Calculated properties

[PET-OMat-S+D3(BJ) (machine-learned potential)] Al3 Ga1 In2 N6 in Cm: longitudinal sound velocity vl (polycrystalline) = 7.370 km/s, isotropic aggregate VS = 4.122 km/s, ΘD (elastic) = 593.3 K
[PET-MAD-S 1.6 (machine-learned potential)] zinc blende GaAs in F-43m: longitudinal sound velocity vl (polycrystalline) = 4.713 km/s, isotropic aggregate VS = 2.777 km/s, ΘD (elastic) = 323.0 K; vs expt.: longitudinal speed of sound = 5.2 km/s (293 K), transverse speed of sound = 3.35 km/s (300 K), Debye temperature = 344 K (zincblende, 300 K)
[PET-OMat-S+D3(BJ) (machine-learned potential)] ordered Sn0.25Si0.75C in P-43m: longitudinal sound velocity vl (polycrystalline) = 9.290 km/s, isotropic aggregate VS = 5.788 km/s, ΘD (elastic) = 840.5 K
[PET-OMat-S (machine-learned potential)] cubic Na3SbSe4: longitudinal sound velocity vl (polycrystalline) = 2.335 km/s, isotropic aggregate VS = 0.849 km/s, ΘD (elastic) = 95.65 K
[r2SCAN] B3 AlSb: longitudinal sound velocity vl (polycrystalline) = 4.867 km/s, isotropic aggregate VS = 2.780 km/s, ΘD (elastic) = 297.4 K; vs expt.: longitudinal speed of sound = 4.85 km/s (298 K), transverse speed of sound = 2.84 km/s, Debye temperature = 292 K (referred to 0 K)
[GFN1-xTB (tight binding)] Al3 As3 Ga2 In1 P3 in Cm: longitudinal sound velocity vl (polycrystalline) = 5.010 km/s, isotropic aggregate VS = 2.674 km/s, ΘD (elastic) = 314.7 K
[GFN1-xTB (tight binding)] Al3 As5 Ga3 P1 in Cm: longitudinal sound velocity vl (polycrystalline) = 4.928 km/s, isotropic aggregate VS = 2.670 km/s, ΘD (elastic) = 313.9 K
[PET-OMat-S+D3(BJ) (machine-learned potential)] In3Al3Sb2PAs3 in P31m: longitudinal sound velocity vl (polycrystalline) = 4.493 km/s, isotropic aggregate VS = 2.425 km/s, ΘD (elastic) = 268.5 K
[GFN1-xTB (tight binding)] zinc blende Si0.5Ge0.5: longitudinal sound velocity vl (polycrystalline) = 5.961 km/s, isotropic aggregate VS = 3.288 km/s, ΘD (elastic) = 382.8 K
[PET-OMAD-S (machine-learned potential)] cubic BaZrO3 in Pm-3m: longitudinal sound velocity vl (polycrystalline) = 6.635 km/s, isotropic aggregate VS = 3.842 km/s, ΘD (elastic) = 519.0 K; vs expt.: Debye temperature = 544 K (from elastic constants, ultrasonic pulse echo)
[PBEsol] Ag1 Au1 in P4/mmm: longitudinal sound velocity vl (polycrystalline) = 3.585 km/s, isotropic aggregate VS = 1.522 km/s, ΘD (elastic) = 200.1 K
[LDA] SnSi7GeC7 in R3m: longitudinal sound velocity vl (polycrystalline) = 9.144 km/s, isotropic aggregate VS = 5.468 km/s, ΘD (elastic) = 789.8 K